Calculated properties

CaZnPH in R-3m / r²SCAN / calculated largest energy gap near the Fermi level 1.065 eV / calculated energy gap between occupied and unoccupied states 1.065 eV
SiBi4Te7 in P-3m1, Pb_Bi (site 2 of 2), Pb doping level: 6.25% / rVV10 / calculated largest energy gap near the Fermi level 0.371 eV / calculated energy gap between occupied and unoccupied states 0.000 eV
Ba2Ta2O7 in C2/m, Vac_O^{0} (site 1 of 3), 33-atom simulation cell / HSE / calculated largest energy gap near the Fermi level 4.017 eV / calculated energy gap between occupied and unoccupied states 4.017 eV
Mg3CdZn2O6 in C222, Vac_Zn^{0}, 48-atom simulation cell / r2SCANh / calculated largest energy gap near the Fermi level 1.983 eV / calculated energy gap between occupied and unoccupied states 0.440 eV / net spin magnetization integrated over the cell 2 Bohr magnetons / maximum site-projected spin moment 0.616 Bohr magnetons
wurtzite GaAs in P6_3mc, Hf_Ga, Hf doping level: 6.25% / HISS (remark: doubtful: the moment doesn't fit the electron count, so bands are partly filled on this k-mesh) / calculated largest energy gap near the Fermi level 1.617 eV / calculated energy gap between occupied and unoccupied states 0.000 eV / net spin magnetization integrated over the cell 0.750 Bohr magnetons / maximum site-projected spin moment 0.230 Bohr magnetons [experiment: undoped GaAs (zincblende, F-43m): band gap = 1.43 eV]
LuAgTe2 in P-3m1 / r²SCAN / calculated largest energy gap near the Fermi level 0.994 eV / calculated energy gap between occupied and unoccupied states 0.994 eV
Cd2HgZnTe4 in Pm, neutral Hg-on-Te antisite (next to 1 Cd, 1 Hg and 2 Zn), 32-atom cell / DSH / calculated largest energy gap near the Fermi level 1.351 eV / calculated energy gap between occupied and unoccupied states 1.351 eV
Cd8S7Se in Pmm2, Cu_Cd (site 2 of 6), 1/16 substitution / HSE (remark: doubtful: the run may have ended in a false, metastable or unconverged electronic or spin state) / calculated largest energy gap near the Fermi level 1.488 eV / calculated energy gap between occupied and unoccupied states 0.000 eV
KNaNb2O6 in Pm, Li_K, 1/4 substitution / r²SCAN / calculated largest energy gap near the Fermi level 2.206 eV / calculated energy gap between occupied and unoccupied states 2.206 eV
monoclinic Cu2SiS3, Ga_Si, 1/6 substitution / HSE / calculated largest energy gap near the Fermi level 2.378 eV / calculated energy gap between occupied and unoccupied states 0.000 eV [experiment: undoped Cu2SiS3 (Cc): band gap = 2.56 eV (powder)]
monoclinic HfMo2O8 in C2/c / HSE / calculated largest energy gap near the Fermi level 4.443 eV / calculated energy gap between occupied and unoccupied states 4.443 eV
LiNbO3-type LiTaO3, B_Li, 1/8 substitution / HSE / calculated largest energy gap near the Fermi level 4.909 eV / calculated energy gap between occupied and unoccupied states 0.000 eV [experiment: undoped LiTaO3 (R3c): band gap = 4.6 eV]
Ga3AlN3P in R3m, O_N, 1/12 substitution / HSE (remark: doubtful: the moment doesn't fit the electron count, so bands are partly filled on this k-mesh) / calculated largest energy gap near the Fermi level 0.812 eV / calculated energy gap between occupied and unoccupied states 0.000 eV / net spin magnetization integrated over the cell 0.750 Bohr magnetons / maximum site-projected spin moment 0.096 Bohr magnetons
K5PdO2Br in P4/mmm, K_i^{0}, 36-atom simulation cell / HSE / calculated largest energy gap near the Fermi level 0.961 eV / calculated energy gap between occupied and unoccupied states 0.345 eV / net spin magnetization integrated over the cell 1 Bohr magnetons / maximum site-projected spin moment 0.017 Bohr magnetons
MgCd2Zn3Te6 in Pmm2, Cl_Te (site 3 of 6), 1/12 substitution / HSE (remark: doubtful: this method may have relaxed the cell to another structure than the given one) / calculated largest energy gap near the Fermi level 0.667 eV
InGa3TeSe3 in P1 / DD-r2SCANH / calculated largest energy gap near the Fermi level 1.609 eV / calculated energy gap between occupied and unoccupied states 1.609 eV
AlPSSe3 in P1, Br_S, 1/8 substitution / GGA-PBEsol (remark: doubtful) / calculated largest energy gap near the Fermi level 0.542 eV
Sn7GeO8 in P4mm, Al substituting for Sn (site 3 of 5), 1 in 14 / HSE / calculated largest energy gap near the Fermi level 0.838 eV / calculated energy gap between occupied and unoccupied states 0.000 eV
PdTl2F6 in Fm-3m, Sn_Tl, 1/8 substitution / r2SCAN0 (remark: doubtful) / calculated largest energy gap near the Fermi level 3.681 eV
In3PAs2 in Cm / HSE / calculated largest energy gap near the Fermi level 0.697 eV / calculated energy gap between occupied and unoccupied states 0.697 eV [experiment: In3PAs2 (alloy, F-43m): band gap = 0.7 eV (0 K, transmission edge and photoluminescence)]
Tl2MoO4 in C2, Cd substituting for Tl (6-fold site), 1 in 8 / HSE / calculated largest energy gap near the Fermi level 2.871 eV / calculated energy gap between occupied and unoccupied states 0.000 eV
Rb2Ag2HfS4 in C222, Cs_Rb, 1/8 substitution / mTASK / calculated largest energy gap near the Fermi level 3.610 eV / calculated energy gap between occupied and unoccupied states 3.610 eV
cubic perovskite BaZrO3, Co_Zr, 1/8 substitution / HSE (remark: doubtful) / calculated largest energy gap near the Fermi level 1.677 eV / calculated energy gap between occupied and unoccupied states 1.677 eV / net spin magnetization integrated over the cell 5 Bohr magnetons / maximum site-projected spin moment 3.434 Bohr magnetons [experiment: undoped BaZrO3 (perovskite, Pm-3m): band gap = 5.0 eV (powder, optical spectroscopy)]
cubic GaN, Cd_Ga, 1/16 substitution / HLE16 / calculated largest energy gap near the Fermi level 2.349 eV / calculated energy gap between occupied and unoccupied states 0.000 eV [experiment: undoped GaN (zincblende, F-43m): band gap = 3.28 eV (0 K)]